Computed values

| Crystal | Space group | Case | experiment | Method | Result |
|---|---|---|---|---|---|
| hexagonal Ni$_2$HfSb | No. 194 | - | - | MACE-MPA-0 (machine-learned potential) | V/N 15.9 Å³ per atom |
| GaAl2SbAs2 | I-4m2 | at 6 GPa | - | r²SCAN+D3(BJ) | hole effective mass (harmonic mean over directions) 0.221 m_e |
| wurtzite InP | P63mc | - | InP (P63mc): band gap 1.42 eV (nanostructure, 300 K, photoluminescence) | GW (G0W0 from PBE) | calculated lowest direct bandgap 0.977 eV |
| trigonal W$_2$HfN$_3$ | No. 164 | - | - | PBEsol | V/N 10.4 Å³ per atom |